Computed values

[DFT-r2SCAN] ordered SrSn0.75Si0.25 [Pmm2]: lattice constant a = 4.429 Å, lattice constant b = 5.034 Å, lattice constant c = 11.90 Å, density = 4.599 g/cm³, mean distance to the nearest neighbour = 3.126 Å, shortest distance from Si to its first shell of neighbours = 2.781 Å
[DFT-HSE06] BeAg2SnTe3S [P1]: lattice constant a = 6.134 Å, lattice constant b = 6.272 Å, lattice constant c = 7.174 Å, density = 5.663 g/cm³, mean distance to the nearest neighbour = 2.402 Å
[r²SCAN+D3(BJ)] Mo3S2Te4 [P3m1], 4.5 GPa: lattice constant a = 3.343 Å, lattice constant c = 19.94 Å, density = 7.421 g/cm³, mean distance to the nearest neighbour = 2.598 Å
[DFT-HSE06] K4LiCuAsSb [Cm]: lattice constant a = 8.106 Å, lattice constant b = 10.33 Å, lattice constant c = 6.076 Å, density = 2.765 g/cm³, mean distance to the nearest neighbour = 2.931 Å, β of the conventional cell = 92.01 °
[DFT-r2SCAN] BaPd2Ga [R-3m], biaxially strained by -1.5% in the (0001) plane: lattice constant a = 4.355 Å, density = 7.494 g/cm³, mean distance to the nearest neighbour = 2.771 Å, longest distance from Ba to its first shell of neighbours = 3.787 Å, strain normal to the (0001) plane = 1.322 %
[DFT-HSE06] MgLa2SiO6 [R-3], biaxially strained by -1.2% in the (0001) plane: lattice constant a = 5.324 Å, lattice constant c = 13.18 Å, density = 6.561 g/cm³, mean distance to the nearest neighbour = 1.944 Å, shortest distance from La to its first shell of neighbours = 2.473 Å, longest distance from La to its first shell of neighbours = 2.856 Å
[DFT-r2SCAN] Y6C2N [C2/m], +1.5% biaxial strain in the (010) plane: lattice constant a = 16.11 Å, lattice constant b = 3.565 Å, lattice constant c = 7.419 Å, density = 4.612 g/cm³, mean distance to the nearest neighbour = 2.465 Å, shortest distance from Y to its first shell of neighbours = 2.453 Å
[DFT-r2SCAN] LaCrCl2F4 [I4/mmm], FM: lattice constant a = 5.960 Å, lattice constant c = 10.34 Å, density = 3.055 g/cm³, mean distance to the nearest neighbour = 2.067 Å
[DFT-HSE06] ordered Sr0.5Ca0.5O [R-3m], biaxially strained by +2% in the (0001) plane: lattice constant a = 3.596 Å, lattice constant c = 17.12 Å, density = 4.149 g/cm³, mean distance to the nearest neighbour = 2.498 Å, shortest distance from Sr to its first shell of neighbours = 2.563 Å, longest distance from Sr to its first shell of neighbours = 2.563 Å
[DFT-r2SCAN] Lu3CuO6 [P-1]: lattice constant a = 3.469 Å, lattice constant b = 5.331 Å, lattice constant c = 6.803 Å, density = 9.246 g/cm³, mean distance to the nearest neighbour = 2.018 Å, shortest distance from Cu to its first shell of neighbours = 1.842 Å
[DFT-PBEsol] Zr2IrCo [R-3m]: lattice constant a = 4.549 Å, lattice constant c = 11.15 Å, density = 10.81 g/cm³, mean distance to the nearest neighbour = 2.786 Å, shortest distance from Co to its first shell of neighbours = 2.786 Å, longest distance from Co to its first shell of neighbours = 2.787 Å
[DFT-r2SCAN] MoRu6 [C2/m]: lattice constant a = 8.554 Å, lattice constant b = 3.807 Å, lattice constant c = 6.035 Å, density = 11.99 g/cm³, mean distance to the nearest neighbour = 2.675 Å, β of the conventional cell = 98.09 °
[r²SCAN+D3(BJ)] C5FeO5 [C2/c], 1.5 GPa: lattice constant a = 11.17 Å, lattice constant b = 6.442 Å, lattice constant c = 8.770 Å, density = 2.175 g/cm³, mean distance to the nearest neighbour = 1.200 Å, longest distance from O to its first shell of neighbours = 1.145 Å; vs experiment: C5FeO5 (C2/c): a = 11.71, b = 6.8, c = 9.28 Å (X-ray diffraction, on the paper's own axes)
[DFT-r2SCAN] ZrIr6Al [P4/mmm], under uniaxial strain of +2% in the [001] direction: lattice constant a = 3.890 Å, lattice constant c = 7.852 Å, density = 17.77 g/cm³, mean distance to the nearest neighbour = 2.719 Å, shortest distance from Ir to its first shell of neighbours = 2.709 Å, longest distance from Ir to its first shell of neighbours = 2.819 Å
[DFT-r2SCAN] MgAg5Zn2 [I4/mmm]: lattice constant a = 6.519 Å, lattice constant c = 6.233 Å, density = 8.707 g/cm³, mean distance to the nearest neighbour = 2.782 Å
[DFT-HSE06] MgZn4S3Se2 [R3m]: lattice constant a = 3.948 Å, lattice constant c = 48.38 Å, density = 4.119 g/cm³, mean distance to the nearest neighbour = 2.394 Å
[DFT-r2SCAN] Pt8Ag [I4/mmm]: lattice constant a = 10.17 Å, lattice constant c = 2.721 Å, density = 19.68 g/cm³, mean distance to the nearest neighbour = 2.721 Å
[DFT-PBEsol] Co2Ni2SnSi [Pmc2_1]: lattice constant a = 3.789 Å, lattice constant b = 7.387 Å, lattice constant c = 5.118 Å, density = 8.857 g/cm³, mean distance to the nearest neighbour = 2.351 Å
[HSE06+D3] C10H10O2S2 [C2/c], biaxially strained by +0.75% in the (010) plane: lattice constant a = 22.47 Å, lattice constant b = 5.268 Å, lattice constant c = 9.211 Å, density = 1.475 g/cm³, mean distance to the nearest neighbour = 1.181 Å, shortest distance from O to its first shell of neighbours = 1.353 Å; vs experiment: C10H10O2S2 (C2/c): a = 22.175, b = 5.392, c = 9.083 Å (single crystal, 153 K, single-crystal X-ray diffraction, on the paper's own axes)
[DFT-PBEsol] Ti3Cu2In3 [P-62m], biaxially strained by +1.6% in the (0001) plane: lattice constant a = 7.247 Å, lattice constant c = 3.008 Å, density = 7.467 g/cm³, mean distance to the nearest neighbour = 2.715 Å, shortest distance from Ti to its first shell of neighbours = 2.661 Å, longest distance from Ti to its first shell of neighbours = 3.008 Å
[DFT-PBEsol] Cd4Cu2S5O [C2/m], 2.5 GPa: lattice constant a = 5.475 Å, lattice constant b = 13.97 Å, lattice constant c = 5.472 Å, density = 6.060 g/cm³, mean distance to the nearest neighbour = 2.293 Å, shortest distance from S to its first shell of neighbours = 2.264 Å
[HSE06+D3] Hf2SnS4Se2 [P3m1], 0.5 GPa: lattice constant a = 3.665 Å, lattice constant c = 18.14 Å, density = 5.995 g/cm³, mean distance to the nearest neighbour = 2.569 Å, shortest distance from S to its first shell of neighbours = 2.529 Å, longest distance from S to its first shell of neighbours = 2.564 Å
[HSE06+D3] InGa7Te3Se5 [P3m1], biaxially strained by -3% in the (0001) plane: lattice constant a = 3.790 Å, lattice constant c = 34.04 Å, density = 5.413 g/cm³, mean distance to the nearest neighbour = 2.500 Å, shortest distance from Se to its first shell of neighbours = 2.467 Å, longest distance from Se to its first shell of neighbours = 2.470 Å
[DFT-PBEsol] MnFe5PtCo [Amm2], at 2.5 GPa: lattice constant a = 2.825 Å, lattice constant b = 8.135 Å, lattice constant c = 8.120 Å, density = 10.47 g/cm³, mean distance to the nearest neighbour = 2.430 Å, shortest distance from Mn to its first shell of neighbours = 2.408 Å
[DFT-r2SCAN] InAlPAs [Pmm2]: lattice constant a = 4.080 Å, lattice constant b = 4.094 Å, lattice constant c = 11.60 Å, density = 4.246 g/cm³, mean distance to the nearest neighbour = 2.478 Å
[DFT-HSE06] scheelite SrWO4 [I41/a]: lattice constant a = 5.457 Å, lattice constant c = 12.01 Å, density = 6.231 g/cm³, mean distance to the nearest neighbour = 1.920 Å, shortest distance from Sr to its first shell of neighbours = 2.595 Å, longest distance from Sr to its first shell of neighbours = 2.636 Å; vs experiment: a = 5.4 Å (tetragonal), density = 6.372 g/cm³ (tetragonal, X-ray)
[DFT-HSE06] InAl2N3 [Amm2]: lattice constant a = 4.502 Å, lattice constant b = 3.417 Å, lattice constant c = 18.00 Å, density = 5.056 g/cm³, mean distance to the nearest neighbour = 1.956 Å
[DFT-r2SCAN] NbCo4Al3 [I4/mmm], biaxially strained by +1% in the (001) plane: lattice constant a = 4.143 Å, lattice constant c = 11.51 Å, density = 6.883 g/cm³, mean distance to the nearest neighbour = 2.502 Å, shortest distance from Nb to its first shell of neighbours = 2.537 Å, longest distance from Nb to its first shell of neighbours = 2.537 Å
[DFT-PBEsol] Ru3Co3Ni [I4mm], biaxially strained by -4.5% in the (001) plane: lattice constant a = 2.462 Å, lattice constant c = 25.81 Å, density = 11.44 g/cm³, mean distance to the nearest neighbour = 2.458 Å, shortest distance from Ru to its first shell of neighbours = 2.462 Å, longest distance from Ru to its first shell of neighbours = 2.668 Å
[DFT-r2SCAN] GaB5P6 [P3m1]: lattice constant a = 3.281 Å, lattice constant c = 16.58 Å, density = 3.328 g/cm³, mean distance to the nearest neighbour = 2.001 Å, shortest distance from B to its first shell of neighbours = 1.962 Å, longest distance from B to its first shell of neighbours = 2.003 Å
[HSE06+D3] trigonal Se [P3121] (remark: doubtful: two programs disagree under rev-vdW-DF2): lattice constant a = 4.580 Å; vs experiment: a = 4.36, c = 4.96 Å (γ)
[DFT-r2SCAN] SrPd2AsP3 [Imm2], biaxially strained by +0.8% in the (010) plane: lattice constant a = 5.732 Å, lattice constant b = 6.972 Å, lattice constant c = 7.179 Å, density = 5.421 g/cm³, mean distance to the nearest neighbour = 2.416 Å, shortest distance from As to its first shell of neighbours = 2.296 Å